Calculated properties

Calculations on Br3 Li6 N1 (No. 87) with GW (G0W0 from HSE06) yield a calculated band gap of 4.6 eV.
Calculations on Ba2 Bi1 La1 O6 (No. 14) with GGA-PBE yield a ΔE_f of -2.4 eV/atom.
Calculations on ordered Ni3Ga0.5Al0.5 (No. 123) with r²SCAN yield a volume of 11 Å³ per atom.
Calculations on Co2 Li1 O3 (No. 164) with r2SCAN+U+rVV10 yield a crystallographic density D_x of 5.32 g/cm^3, a decomposition energy ΔE_d (compound minus competing phases) of 127 meV/atom and a N(E_F) of 0.25 per eV per atom.
Calculations on RuBeGe (Pnma) with r²SCAN yield a magnetic moment of 0.0 μ_B/atom.
With GGA-PBE, we obtain for Cs1 K1 O3 Sn2 (No. 166) a crystallographic density D_x of 4.35 g/cm^3 and an atomization energy per atom of 3.87 eV/atom.
With r2SCAN+U fit to orders, we obtain for Mn2TeO6 (P21212) (transition: Curie) a Curie-Weiss temperature from energy mapping of 318 K, a magnon bandwidth from energy mapping of 94 meV and a spin-wave stiffness D from energy mapping of 106 meV Å².
Experiment gives CuGaO2 (R-3m) a band gap of 2.55 eV (powder, optical absorption). Calculations on delafossite copper gallium oxide with HSE06 yield a calculated band gap of 2.4 eV.